Simulation summary

We ran DFT (r2SCAN) on Co2FeGa (P4/mmm) and found that its net spin moment is 1.28 μB per atom. In the lab, Co2FeGa (Fm-3m) shows a saturation moment per atom of 1.26 μB. When Nb3Ni (Pm-3n) (on the lattice of Nb3Pt) is calculated with DFT (r2SCAN), the net spin moment is 0.00 μB per atom.